DFT results

1. Zn4InGaO7 in P63/mmc: PBE length of lattice vector a 3.330 Å, c 33.37 Å, theoretical density 5.783 g/cc, mean nearest-neighbour distance 2.001 Å, minimum first-shell distance around Zn 1.988 Å, maximum first-shell Zn–neighbour separation r_max 2.023 Å; vs observed: a = 3.284, c = 32.89 Å ((1,4)-type)
2. NaNbO3 in R3c: PBEsol length of lattice vector a 5.484 Å, c 13.70 Å, theoretical density 4.576 g/cc, mean nearest-neighbour distance 1.995 Å, minimum first-shell distance around Na 2.404 Å, maximum first-shell Na–neighbour separation r_max 2.538 Å; vs observed: a = 5.481, c = 13.685 Å (12 K, neutron powder diffraction); NaNbO3 (orthorhombic, Pbcm): density 4.55 g/cm³
3. L11 PtCu in R-3m, +2% uniaxial strain along [0001]: PBE length of lattice vector a 2.728 Å, c 13.21 Å, theoretical density 15.12 g/cc, mean nearest-neighbour distance 2.708 Å, minimum first-shell distance around Cu 2.708 Å, maximum first-shell Cu–neighbour separation r_max 2.728 Å; vs observed: unstrained PtCu (hongshiite, R-3m): density 15.63 g/cm³; unstrained PtCu (L1_1 (rhombohedral, ordered), R-3m): a = 2.7, c = 12.9 Å
4. Ca2Si3C in R32, +1.2% uniaxial strain along [1-100]: PBE length of lattice vector a 8.421 Å, c 10.66 Å, theoretical density 2.711 g/cc, mean nearest-neighbour distance 2.307 Å, minimum first-shell distance around Si 1.969 Å, maximum first-shell Si–neighbour separation r_max 1.973 Å
5. cubic W3FeCo2C in Fd-3m: PBE length of lattice vector a 11.09 Å
6. tetragonal NaBi in P4/mmm, P = 1 GPa: PBEsol length of lattice vector a 3.374 Å, c 4.740 Å, theoretical density 7.139 g/cc, mean nearest-neighbour distance 3.363 Å, minimum first-shell distance around Na 3.363 Å, maximum first-shell Na–neighbour separation r_max 3.374 Å; vs observed: NaBi (NaBi type, P4/mmm) at ambient pressure: a = 3.47, c = 4.81 Å; NaBi (P4/mmm) at ambient pressure: density 6.65 g/cm³ (X-ray)
7. rhombohedral MgZnSnGeO6 in R3, P = 6 GPa: PBEsol length of lattice vector a 5.108 Å, c 13.66 Å, theoretical density 6.086 g/cc, mean nearest-neighbour distance 1.938 Å, minimum first-shell distance around Mg 2.033 Å, maximum first-shell Mg–neighbour separation r_max 2.119 Å
8. tetragonal NiCu2Zn in P4/mmm, ε_biax = +2% in the (001) plane: PBEsol length of lattice vector a 3.613 Å, c 3.555 Å, theoretical density 8.987 g/cc, mean nearest-neighbour distance 2.534 Å, minimum first-shell distance around Cu 2.534 Å, maximum first-shell Cu–neighbour separation r_max 2.555 Å; vs observed: unstrained NiCu2Zn (P4/mmm): a = 3.635, c = 3.635 Å
9. rhombohedral Mg3Zn4O7 in R3m, ordered R3m structure with 29% unlike-atom pairs: PBEsol length of lattice vector a 3.231 Å, c 55.12 Å, theoretical density 4.462 g/cc, mean nearest-neighbour distance 1.972 Å
10. baddeleyite-type TiO2 in P21/c, -1.5% biaxial strain in the (010) plane: PBEsol length of lattice vector a 4.715 Å, lattice constant b 4.926 Å, c 4.930 Å, theoretical density 4.704 g/cc, mean nearest-neighbour distance 1.929 Å, minimum first-shell distance around Ti 1.892 Å; vs observed: unstrained TiO2 (akaogiite, P21/c): density 4.72 g/cm³
11. trigonal SnZn2Te3 in P3m1, P = 2 GPa: PBE length of lattice vector a 4.299 Å, c 12.10 Å, theoretical density 5.419 g/cc, mean nearest-neighbour distance 2.693 Å, avg. NN distance at the Sn site (4 neighbors) 3.085 Å
12. InGaAs2 in Cm: PBEsol length of lattice vector a 13.76 Å, lattice constant b 4.148 Å, c 7.213 Å, theoretical density 5.478 g/cc, mean nearest-neighbour distance 2.498 Å, β angle of the conventional unit cell 99.89 °
13. trigonal Hf2TiN3 in P-3m1, ε_biax = +4.5% in the (0001) plane: PBE length of lattice vector a 3.302 Å, c 7.412 Å, theoretical density 10.61 g/cc, mean nearest-neighbour distance 2.257 Å, maximum first-shell N–neighbour separation r_max 2.320 Å, out-of-plane strain normal to (0001) -3.182 %
14. tetragonal Sr2NbWO6 in P4/m, P = 8 GPa: r²SCAN length of lattice vector a 5.591 Å, c 3.973 Å, theoretical density 7.326 g/cc, mean nearest-neighbour distance 2.120 Å, minimum first-shell distance around O 1.979 Å, maximum first-shell O–neighbour separation r_max 1.992 Å
15. trigonal Co3ZnSi5 in P3m1, ε_biax = +3.6% in the (0001) plane: PBE length of lattice vector a 3.924 Å, c 9.218 Å, theoretical density 5.169 g/cc, mean nearest-neighbour distance 2.322 Å, minimum first-shell distance around Zn 2.411 Å, out-of-plane strain normal to (0001) -3.823 %
16. FePtAuNi in Pmmm: PBE length of lattice vector a 3.715 Å, lattice constant b 3.838 Å, c 3.987 Å, theoretical density 14.80 g/cc, mean nearest-neighbour distance 2.671 Å, minimum first-shell distance around Ni 2.671 Å
17. rhombohedral V13MnCo12 in R-3m: PBE length of lattice vector a 4.680 Å, c 48.69 Å
18. cubic PtIn2 in Fm-3m: PBE length of lattice vector a 6.459 Å, theoretical density 10.47 g/cc, mean nearest-neighbour distance 2.797 Å; vs observed: a = 6.35 Å (C1 (fluorite or antifluorite type)), density 10.94 g/cm³ (damiaoite)
19. hexagonal HoV4B in P6/mmm: PBE length of lattice vector a 5.437 Å, c 7.035 Å
20. SiC3 in R3m, +1.5% biaxial strain in the (0001) plane: PBEsol length of lattice vector a 2.863 Å, c 13.99 Å, theoretical density 3.217 g/cc, mean nearest-neighbour distance 1.651 Å, minimum first-shell distance around Si 1.804 Å, maximum first-shell Si–neighbour separation r_max 1.888 Å
21. orthorhombic Mn5FeSn2 in Amm2, P = 10 GPa: PBEsol length of lattice vector a 4.161 Å, lattice constant b 5.272 Å, c 9.125 Å, theoretical density 9.423 g/cc, mean nearest-neighbour distance 2.460 Å, minimum first-shell distance around Sn 2.635 Å
22. tetragonal SnMgO2 in P4mm, P = 4 GPa: rev-vdW-DF2 length of lattice vector a 3.854 Å, c 15.86 Å, theoretical density 4.936 g/cc, mean nearest-neighbour distance 2.071 Å, avg. NN distance at the Mg site (4 neighbors) 1.978 Å
23. monoclinic MgCd2ZnO4 in Pm: r²SCAN length of lattice vector a 5.481 Å, lattice constant b 3.397 Å, c 6.005 Å, theoretical density 5.622 g/cc, mean nearest-neighbour distance 2.026 Å, β angle of the conventional unit cell 90.11 °
24. tetragonal ZrO2: PBEsol length of lattice vector a 3.587 Å, c 5.176 Å, theoretical density 6.145 g/cc, mean nearest-neighbour distance 2.077 Å, d_min(Zr–any atom) 2.077 Å; vs observed: a = 3.596, c = 5.177 Å (diffraction), density 6.1 g/cm³ (tetragonal, theoretical density)
25. monoclinic IrCu2Al6 in P2/m, P = 8 GPa: r²SCAN length of lattice vector a 4.970 Å, lattice constant b 4.124 Å, c 6.776 Å, theoretical density 5.771 g/cc, mean nearest-neighbour distance 2.450 Å, minimum first-shell distance around Al 2.418 Å
26. InAlPSb in R3m, -2.4% biaxial strain in the (0001) plane: PBEsol length of lattice vector a 4.112 Å, c 21.41 Å, theoretical density 4.678 g/cc, mean nearest-neighbour distance 2.529 Å, minimum first-shell distance around In 2.540 Å, maximum first-shell In–neighbour separation r_max 2.706 Å
27. HfTiO4 in P21: r²SCAN length of lattice vector a 4.957 Å, lattice constant b 5.032 Å, c 5.134 Å, theoretical density 7.635 g/cc, mean nearest-neighbour distance 1.989 Å, β angle of the conventional unit cell 99.43 °; vs observed: HfTiO4 (Pbcn): density 7.21 g/cm³
28. hexagonal Ba3BPO3 in P63/mmc, ε_biax = +1% in the (0001) plane: PBEsol length of lattice vector a 5.524 Å, c 13.24 Å, theoretical density 4.763 g/cc, mean nearest-neighbour distance 2.131 Å, minimum first-shell distance around Ba 2.695 Å, maximum first-shell Ba–neighbour separation r_max 2.769 Å; vs observed: unstrained Ba3BPO3 (P63/mmc): a = 5.502, c = 13.506 Å (diffraction)
29. LaGaO3 in Imma, -0.8% biaxial strain in the (010) plane: PBEsol length of lattice vector a 5.426 Å, lattice constant b 7.798 Å, c 5.493 Å, theoretical density 7.335 g/cc, mean nearest-neighbour distance 2.048 Å, minimum first-shell distance around Ga 1.959 Å; vs observed: unstrained LaGaO3 (perovskite, Pnma): density 7.208 g/cm³ (from unit-cell volume)
30. orthorhombic TiTaAl4 in Amm2, ε_biax = +1% in the (010) plane: PBE length of lattice vector a 4.042 Å, lattice constant b 3.902 Å, c 12.37 Å, theoretical density 5.732 g/cc, mean nearest-neighbour distance 2.736 Å, minimum first-shell distance around Ta 2.748 Å
31. Pb3Sn2TiO9 in Pm, -0.8% biaxial strain in the (001) plane: PBEsol length of lattice vector a 4.085 Å, lattice constant b 3.997 Å, c 12.19 Å, theoretical density 8.772 g/cc, mean nearest-neighbour distance 2.058 Å, minimum first-shell distance around Pb 2.364 Å
32. FeCoNi in P3m1: PBEsol length of lattice vector a 2.457 Å, c 6.097 Å, theoretical density 9.036 g/cc, mean nearest-neighbour distance 2.457 Å, minimum first-shell distance around Co 2.457 Å, maximum first-shell Co–neighbour separation r_max 2.496 Å